Computed values

| formula | space group | system | experimental value | method | remark | result |
|---|---|---|---|---|---|---|
| Si13As9 | No. 10 | temperature: 300 | - | DFT (r2SCAN) | - | phonon thermal conductivity κph in the direction where it is highest, from the Boltzmann equation with r2SCAN at 300 K 50.07 W/mK; isotopically pure average lattice thermal conductivity at 300 K (r2SCAN, BTE) 24.22 W/mK; four-phonon scattering fraction for heat-carrying modes at 300 K from the Boltzmann transport equation with r2SCAN 8.0 %; thermal-conductivity-weighted median phonon mean free path at 300 K from r2SCAN BTE calculations 199.6 nm; lattice contribution to the thermal conductivity along a at 300 K (Boltzmann transport, r2SCAN functional) 17.73 W/mK; lattice thermal conductivity along the b axis at 300 K (BTE, r2SCAN) 50.07 W/mK |
| CdZn2Sb3 | Pbca | - | - | DFT (r2SCAN) | - | formation energy per atom -0.07 eV per atom |
| (100)-oriented La3Ti2Ge4N11 surface | No. 106 | - | - | DFT (r2SCAN) | may be polar | surface energy per unit area 1.85 J m⁻² |
| Sn3Ge | No. 115 | - | - | r2SCAN+rVV10 | - | formation energy per atom 0.04 eV per atom |
| Na4NiPdC12 | P4/mmm | - | - | hybrid DFT (HSE06) | - | magnetic moment 0.00 μ_B/atom |
| Mg2SnGeSb4 | No. 82 | - | - | DFT (r2SCAN) | - | mass per unit volume 4.56 g/cm3; ΔE vs. competing phases 45 meV per atom; cohesive energy of the solid 2.77 eV per atom |
| ScTaCN | No. 123 | - | - | DFT (r2SCAN) | - | magnetic moment 0.00 μ_B/atom |
| (01-12)-oriented SnGeSb2Te2 surface | No. 156 | - | - | r2SCAN+rVV10 | - | surface energy per unit area 0.40 J m⁻² |
| Na3Ti4O8 | R-3m | - | - | DFT (r2SCAN) | - | modulus of elasticity in shear 61 GPa; elastic modulus 154 GPa |
| (NO)(AsF6) | Pa-3 | - | - | hybrid DFT (HSE06) | - | calculated band gap 5.02 eV |
| SnTaS2 | No. 166 | - | SnTaS2 (P63/mmc): band gap 0 eV (a metal, no gap) | DFT (r2SCAN) | - | calculated band gap 0.00 eV |
| (11-20)-oriented RbPbNb3MoO12 surface | No. 160 | - | - | DFT (r2SCAN) | - | surface energy per unit area 0.44 J m⁻² |